| Formula | Space group | System | lab value | Theory | Remark | Result |
|---|---|---|---|---|---|---|
| ordered Cu2ZrTe2.5S0.5 | Cm | - | - | rev-vdW-DF2 | doubtful: it includes the strain energy of another functional's geometry | formation energy -0.6 eV/atom |
| LiLaSe2 | R-3m | - | - | sX-LDA | - | calculated band gap 1.8 eV |
| In3S4 | Fd-3m | +1% uniaxial strain along [001], other dimensions held | - | BLYP | - | calculated band gap 0.0 eV |
| Sn3Ge12Pb | P3m1 | +0.5% uniaxial strain along [11-20] | - | optPBE-vdW | - | volume 28 Å³/atom |
| RbLiZnTe2 | I-4m2 | - | - | DFT (PBEsol) | - | calculated smallest direct gap 1.554 eV |
| C7H8N4S | P21 | at 2 GPa | - | GW (G0W0 from r²SCAN) | - | calculated smallest direct gap 4.768 eV |
| ordered In0.75Ga0.25Se | P3m1 | -2.4% [11-20] uniaxial strain | - | GLLB-SC | - | mean electron effective mass 0.13 m_e |
| MgO | - | - | bulk modulus 160 GPa (NaCl-type cubic, powder, 300 K, synchrotron XRD in diamond-anvil cell) | r2SCAN meta-GGA | - | bulk modulus 174 GPa |
| Cd5ZnS3Se3 | P3m1 | -0.75% biaxial strain in the (10-10) plane | - | r2SCAN meta-GGA | - | mean electron effective mass 0.13 m_e |
| 36H-SiC | - | (0001) biaxial strain, ε = -1.5% | unstrained SiC (α (hexagonal), P63mc): band gap 3.1 eV | r²SCAN+D3(BJ) | - | calculated band gap 2.1 eV |
| RbBaAs | P-62m | - | - | r2SCAN meta-GGA | - | lowest optical phonon at the zone centre (negative if imaginary) -29.19 cm⁻¹ |
| ordered Cs0.5K0.5O | C2/c | - | - | r2SCAN meta-GGA | - | calculated smallest direct gap 2.594 eV |
| IrCo2Cu2Al5 | C2/m | - | - | MACE-MPA-0 (machine-learned potential) | - | shear modulus (Hill average) 66.99 GPa; Young's modulus (Hill average) 173.3 GPa; Poisson's ratio (Hill average) 0.293; longitudinal speed of sound in a polycrystal 5.756 km/s; transverse speed of sound in a polycrystal 3.113 km/s; elastic Debye temperature 431.8 K |
| ordered Mg0.75Cd0.25F2 | Cmmm | - | - | HSE06@PBE | - | calculated smallest direct gap 7.467 eV |
| CrNi5 | P4/mmm | - | - | MACE-MPA-0 (machine-learned potential) | - | bulk modulus 212 GPa |
| RuCo3Ni3 | R3m | (0001) biaxial strain, ε = +2.25% | - | r2SCAN meta-GGA | - | strain normal to the (0001) plane -1.268 % |